crystal; symmetry; case; experimental value; theory; remark; cell volume per atom [Å³ per atom]
Mo₂Al₃; P4/m; -; -; MS-B86bl; -; 15.2
HfZrNbN₂; R3m; -; -; PBEsol; -; 13.3
BaSrPb4Te6; C2/m; -1.2% uniaxial strain along [010]; -; r2SCAN; -; 36.8
HfIrRhIn; I4̄m2; -; -; PBEsol; -; 16.5
KTaO₃ (potassium metatantalate); Pm3̄m; uniaxial [111] strain of -2%; unstrained KTaO3 (Pm-3m): volume 12.69 Å³/atom (298 K, diffraction); PET-OMAD-S (machine-learned potential); -; 12.6
HfSnSe₃Te; P3m1; -; -; HSE06+D3(BJ); -; 25.3
V₈Rh; I4/mmm; -; -; HSE06; -; 13.0
TiTaRu2; Cmcm; -; -; HISS; -; 14.8
CaMgSe₂; R3̄m; -; -; r2SCAN; -; 23.2
CaAuZn2Si; I4mm; -1.2% uniaxial strain along [100]; -; HISS; -; 18.8
AgIn₃; P4/mmm; -; -; PBEsol; -; 22.5
Zr₄In₃; P6/mmm; -; -; optB88-vdW; -; 22.2
In₂Al₄P₃Bi₃; P3m1; -; -; MACE-MPA-0 (machine-learned potential); doubtful: it relaxed to a cell whose proportions differ from the given one's by over 8%; 28.0
Be₅STe₄; R3m; under biaxial strain of +2% in the (101̄0) plane; -; PBEsol; -; 21.0
TiNb₂Si₂C₅; R3m; -; -; HSE06; -; 12.3
Ru₂Ge₃; P4̄c2; at 6 gigapascals; Ru2Ge3 (P-4c2) at ambient pressure: volume 14.76 Å³/atom (diffraction); r2SCAN; -; 14.8
La₂RuAlO₆; R3̄; -; -; PBEsol; -; 11.5
bcc vanadium metal; -; uniaxial [111] strain of -0.75%; unstrained V (Im-3m): volume 13.89 Å³/atom (diffraction); AM05; -; 12.9
Sn4PbSe5; I4/m; at 4 GPa; -; r2SCAN; -; 26.0
ZnAl₂Se₄ (zinc aluminum selenide); I4̄2m; under biaxial strain of -2% in the (110) plane; unstrained ZnAl2Se4 (I-4): volume 23.58 Å³/atom (diffraction); PBEsol+U; -; 22.6
GdPd2In; Fm-3m; -1% biaxial strain in the (001) plane; unstrained GdPd2In (Fm-3m): volume 19.27 Å³/atom (diffraction); PET-OMat-S (machine-learned potential); -; 20.0
Ru₃AlNi₂; P3m1; -; -; PET-OMat-S (machine-learned potential); -; 12.9
HfAu2In; Fm-3m; -; volume 17.28 Å³/atom (diffraction); HISS; -; 19.0
ScPd₂Cu; P4/mmm; -; -; PET-OMAD-S (machine-learned potential); -; 14.7